Simulation summary

With GGA-PBEsol, we obtain for Ga1 In1 N5 Sc3 [Imm2] (-4.5% biaxial strain in the (001) plane, other dimensions held) a hole mass (harmonic mean over directions) of 0.461 m_e, an energy relative to the unstrained cell of 80.48 meV/atom and a mean in-plane stress, positive in tension of -28.05 GPa.
With DFT-LDA, we obtain for C10H12O8 [P-1] (at 4 GPa) a hole mass (harmonic mean over directions) of 3.504 m_e.
Calculations on Co1 Fe1 Ni1 Pt1 [P4mm] with r²SCAN yield a density of states within about 0.2 eV of the Fermi level of 0.544 states/eV per atom, a mean Fermi velocity of 4.026 10⁵ m/s, a spin polarisation near the Fermi level of -51.82 % and a largest spin moment on one atom of 3.214 μB.
Calculations on Au1 In1 Sb4 Sn4 [P2] (at 3 GPa) with WC yield a volume of 25.8 Å³ per atom.
With GGA-PBEsol, we obtain for Ti2Co3Ir [R-3m] (+2.25% shear strain between [11-20] and [0001]) a density of states within about 0.2 eV of the Fermi level of 1.375 states/eV per atom, an energy relative to the unstrained cell of 2.371 meV/atom and a shear stress of 2.662 GPa.
With GGA-PBEsol, we obtain for Ag2 As1 F5 O1 [Imm2] an onset of strong absorption (10 per μm) of 5.019 eV, a reflectance at 589 nm of 7.019 %, a refractive index at 589 nm of 1.716, an extinction coefficient at 589 nm of 0.072, a refractive index at 193 nm of 1.851 and an extinction coefficient at 193 nm of 0.462.
With EAM (force field), we obtain for WTa5Ti2 [P-4m2] a shear modulus (Hill average) of 60.37 GPa, a Young's modulus (Hill average) of 161.5 GPa, an elastic constant C11 of 318.1 GPa, an elastic constant C12 of 99.70 GPa, an elastic constant C13 of 93.06 GPa and an elastic constant C33 of 285.3 GPa.
With r²SCAN, we obtain for Ge1 S1 Se1 [P2/m] a volume of 23.6 Å³ per atom.
With rVV10, we obtain for C10H24Cu2N4O8 [P-1] (at 2 GPa) (remark: not the ground state; doubtful) a lowest optical phonon at the zone centre (negative if imaginary) of 70.83 cm⁻¹.
With GGA-PBEsol, we obtain for As1 Ca1 Li2 P1 [Cm] (remark: doubtful: it relaxed to a cell whose proportions differ from the given one's by over 8%) a density of states within about 0.4 eV of the Fermi level of 0.196 states/eV per atom and an energy relative to the I4mm order of -3.286 meV/atom.
Calculations on Au4In3Sn3Sb2 [R3m] with r2SCAN+SOC (remark: doubtful: it includes the strain energy of another functional's geometry) yield a formation energy of -0.10 eV per atom.
With HSE, we obtain for Au1 Cu1 V10 [C2/m] (+3% shear strain between [010] and [100]) a density of states within about 0.4 eV of the Fermi level of 0.664 states/eV per atom, an energy relative to the unstrained cell of 2.414 meV/atom and a shear stress of 1.971 GPa.
Calculations on Al1 In3 N1 P3 [P3m1] with r²SCAN yield a volume of 21.7 Å³ per atom.
With MS1, we obtain for TiFe2Ga [Fm-3m] (+1.5% biaxial strain in the (001) plane) (remark: doubtful: the cells may differ in a second way, such as a distortion that only some of them made, so their differences needn't come from the stated change) a density of states within about 0.2 eV of the Fermi level of 0.276 states/eV per atom.
In the lab, unstrained Fe2CoSi (F-43m) shows a saturation moment per atom of 1.3 μB (polycrystal, 1.8 K, SQUID magnetometry). Calculations on inverse Heusler Fe2CoSi [F-43m] (+1% biaxial strain in the (001) plane) with GAM yield a magnetic moment of 1.47 μB per atom.
Calculations on Co2 Mg3 Mn1 [P4/mmm] with WC yield a density of states within about 0.2 eV of the Fermi level of 1.173 states/eV per atom, a spin polarisation near the Fermi level of -61.92 % and a largest spin moment on one atom of 3.715 μB.